SevenNet-0 (machine-learned potential) predicts that Cs$_2$Zn$_2$BiP [No. 187] has an elastic constant C$_{44}$ of 6.13 GPa, a Hill-averaged Poisson ratio of 0.373, a polycrystalline longitudinal elastic wave velocity v$_l$ of 2.373 km s⁻¹, a v$_t$ (polycrystal) of 1.069 km s⁻¹ and a θ$_D$ from the mean sound velocity of 110.0 K.

rigid-ion Morse (force field) predicts that Ca$_2$ZnO$_3$ [No. 164] has an elastic constant C$_{44}$ of 82.34 GPa, a Hill-averaged Poisson ratio of 0.318, a polycrystalline longitudinal elastic wave velocity v$_l$ of 6.777 km s⁻¹, a v$_t$ (polycrystal) of 3.502 km s⁻¹ and a θ$_D$ from the mean sound velocity of 509.1 K.

SevenNet-0 (machine-learned potential) gives Ti$_4$Mo$_3$ [No. 166] an elastic constant C$_{44}$ of 24.06 GPa, a Hill-averaged Poisson ratio of 0.425, a polycrystalline longitudinal elastic wave velocity v$_l$ of 5.466 km s⁻¹, a v$_t$ (polycrystal) of 1.968 km s⁻¹ and a θ$_D$ from the mean sound velocity of 263.4 K.

MACE-MPA-0 (machine-learned potential) gives CoAu$_5$Al$_2$Bi$_2$ [No. 156] an elastic constant C$_{44}$ of 7.19 GPa, a Hill-averaged Poisson ratio of 0.445, a polycrystalline longitudinal elastic wave velocity v$_l$ of 2.589 km s⁻¹, a v$_t$ (polycrystal) of 0.817 km s⁻¹ and a θ$_D$ from the mean sound velocity of 99.29 K.

PBEsol gives Hg$_3$Zn$_3$S$_2$Se$_4$ [No. 156] an elastic constant C$_{44}$ of 16.45 GPa, a Hill-averaged Poisson ratio of 0.353, a polycrystalline longitudinal elastic wave velocity v$_l$ of 3.583 km s⁻¹, a v$_t$ (polycrystal) of 1.709 km s⁻¹ and a θ$_D$ from the mean sound velocity of 197.0 K.

SOGGA gives InGa$_3$P$_3$Sb [No. 156] an elastic constant C$_{44}$ of 30.14 GPa, a Hill-averaged Poisson ratio of 0.282, a Vickers hardness (empirical model) of 5.288 GPa, a polycrystalline longitudinal elastic wave velocity v$_l$ of 4.890 km s⁻¹, a v$_t$ (polycrystal) of 2.693 km s⁻¹ and a θ$_D$ from the mean sound velocity of 313.5 K.

SevenNet-0 (machine-learned potential) gives Sc$_2$Ir$_3$PdSi$_4$ [No. 115] an elastic constant C$_{44}$ of 15.09 GPa, a Hill-averaged Poisson ratio of 0.459, a polycrystalline longitudinal elastic wave velocity v$_l$ of 4.545 km s⁻¹, a v$_t$ (polycrystal) of 1.250 km s⁻¹ and a θ$_D$ from the mean sound velocity of 167.8 K.

PBEsol gives Cd$_5$HgSe$_4$Te$_2$ [No. 156] an elastic constant C$_{44}$ of 11.77 GPa, a Hill-averaged Poisson ratio of 0.368, a polycrystalline longitudinal elastic wave velocity v$_l$ of 3.287 km s⁻¹, a v$_t$ (polycrystal) of 1.502 km s⁻¹ and a θ$_D$ from the mean sound velocity of 161.7 K.

LDA gives CuIn$_2$AsSe$_2$ [No. 119] an elastic constant C$_{44}$ of 33.47 GPa, a Hill-averaged Poisson ratio of 0.330, a polycrystalline longitudinal elastic wave velocity v$_l$ of 4.096 km s⁻¹, a v$_t$ (polycrystal) of 2.065 km s⁻¹ and a θ$_D$ from the mean sound velocity of 235.8 K.

MACE-MPA-0 (machine-learned potential) predicts that Ba2Mg2As2O [I4/mmm] has an elastic constant C$_{44}$ of 20.29 GPa, a Hill-averaged Poisson ratio of 0.199, a polycrystalline longitudinal elastic wave velocity v$_l$ of 3.767 km s⁻¹, a v$_t$ (polycrystal) of 2.308 km s⁻¹ and a θ$_D$ from the mean sound velocity of 263.4 K.

HSE06 predicts that Ti [Pm-3n] has an elastic constant C$_{44}$ of 14.63 GPa, a largest atomic spin magnetic moment of 1.083 μ_B, a Hill-averaged Poisson ratio of 0.366, a polycrystalline longitudinal elastic wave velocity v$_l$ of 5.638 km s⁻¹, a v$_t$ (polycrystal) of 2.592 km s⁻¹ and a θ$_D$ from the mean sound velocity of 332.0 K. In experiments on Ti (P63/mmc), the Poisson's ratio is 0.321 (isotropic), the longitudinal speed of sound is 6.004 km/s (polycrystal, 298 K, ultrasonic) and the transverse speed of sound is 3.125 km/s (polycrystal, 295 K). In experiments on Ti (phase not stated), the Debye temperature is 420 K (calorimetric, from low-temperature heat capacity).

PBEsol gives Zr5Si2C3 [R-3m] (on the lattice of Zr5Ga2C3) an elastic constant C$_{44}$ of 106.5 GPa, a Hill-averaged Poisson ratio of 0.206, a polycrystalline longitudinal elastic wave velocity v$_l$ of 6.918 km s⁻¹, a v$_t$ (polycrystal) of 4.210 km s⁻¹ and a θ$_D$ from the mean sound velocity of 551.1 K.